Simulation summary

monoclinic Ba4 Ca2 Sr3(100) [C2/m], 9.0 Å thick film by vdW-DF3-opt2 => work function 2.5 eV
TaNb2MoCo8 [P-4m2], V substituting for Nb, 1 in 4 by PBEsol => lattice constant a 4.661 Å, lattice constant c 6.595 Å, mean distance from the doped site to its 16 nearest neighbours 2.733 Å, change in volume per atom -1.097 %
Cu10Sn3 [P63/m], Ag substituting for Cu (site 2 of 4), 1 in 20 by r2SCAN+rVV10 => substitution energy 0.4 eV
cubic In1 Pd1 [Pm3̄m], Mo atom occupying an In lattice site, substitution level 1/16 by r²SCAN => lattice constant a 3.264 Å, mean distance from the doped site to its 8 nearest neighbours 2.866 Å, change in volume per atom -0.311 %
C54-TiSi₂, Pd atom occupying a Si lattice site, substitution level 1/24 by PET-OMat-S (machine-learned potential) => substitution energy 0.6 eV
Si(311), 13.1 Å slab, dangling bonds saturated with H by r²SCAN => calculated band gap 1.2 eV [observed: bulk Si (Fd-3m): band gap = 1.11 eV (300 K)]
tetragonal AgInSe₂, Tl atom occupying an In lattice site, substitution level 1/8 by PBEsol => substitution energy 0.9 eV
Mg6La2Si3 [P31m] by r2SCAN+SOC => density of states within about 0.4 eV of the Fermi level 0.192 states/eV per atom
tetragonal Fe7 Ni6 Pt1 [P4/mmm], Co atom occupying a Ni lattice site (site 2 of 3), 16.7% Co-doped by r²SCAN => density of states within about 0.4 eV of the Fermi level 0.677 states/eV per atom, spin polarisation near the Fermi level -58.80 %, net spin moment of the cell 25.31 μB, largest spin moment on one atom 2.952 μB
rhombohedral Bi1 Br6 In1 Rb2 [R3] by HSE06 => calculated widest gap near the Fermi level 1.996 eV, calculated gap between filled and empty levels 1.996 eV
Al3Ga3PAs2Sb3 [Cm] by MACE-MPA-0 (machine-learned potential) => longitudinal speed of sound in a polycrystal 4.656 km/s, transverse speed of sound in a polycrystal 2.556 km/s, elastic Debye temperature 286.2 K
hexagonal Cu1 La3 Se7 Sn1 [P6₃] by r²SCAN => lattice constant a 10.77 Å, lattice constant c 6.375 Å [observed: a = 10.721, c = 6.277 Å (hexagonal)]
monoclinic Ag2 Ga2 S1 Se3 [C2] by BEEF-vdW (remark: doubtful: it includes the strain energy of another functional's geometry) => formation energy -0.5 eV/atom
tetragonal O5 Rb4 Rh1 [I4], Cl atom occupying an O lattice site (site 1 of 2), substitution level 1/15 by PBEsol => net spin moment of the cell 8 μB, largest spin moment on one atom 1.162 μB
tetragonal C2 Ca1 Rh1 Ru1 [I4̄m2], Ag atom occupying a Ru lattice site, substitution level 1/5 by TPSS => density of states within about 0.4 eV of the Fermi level 0.308 states/eV per atom
Cu6MnWSe8 [P-4m2], neutral Se vacancy (next to 3 Cu and 1 Mn), 32-atom cell by vdW-DF2 => calculated gap between filled and empty levels 0.000 eV
rhombohedral Al5 As1 P3 Sb1(112̄0) [R3m], 4.0 Å thick film by r2SCAN+rVV10 (remark: doubtful: it includes the strain energy of another functional's geometry) => surface energy 0.8 J/m2
Cu2ZnGeTeSe3 [Cm] by r²SCAN => volume 23 Å³/atom
trigonal Cl6 Ta1 Tl2 [P3̄m1] by PBEsol => volume 26 Å³/atom
tetragonal Cu₂CdGeSe₄ by r2SCAN+rVV10 => calculated widest gap near the Fermi level 0.210 eV, calculated gap between filled and empty levels 0.168 eV [observed: band gap = 1.14 eV (powder, external quantum efficiency edge)]
orthorhombic Cd1 Cs1 K1 Pb1 [Ama2], In atom occupying a Pb lattice site, substitution level 1/8 by HISS (remark: doubtful) => calculated widest gap near the Fermi level 0.449 eV, calculated gap between filled and empty levels 0.449 eV
rhombohedral Ca1 Cu1 Pd1 Zn1 [R3m], La atom occupying a Ca lattice site, substitution level 1/8 by WC => density of states within about 0.4 eV of the Fermi level 0.421 states/eV per atom
Ba2CaTaO6 [C2/m] by SevenNet-l3i5 (machine-learned potential) => lowest optical phonon at the zone centre (negative if imaginary) 51.22 cm⁻¹
In3 Ru1, (100)-oriented film, ~10 Å thick, outermost In replaced by Tl by HISS => largest spin moment on one atom 1.480 μB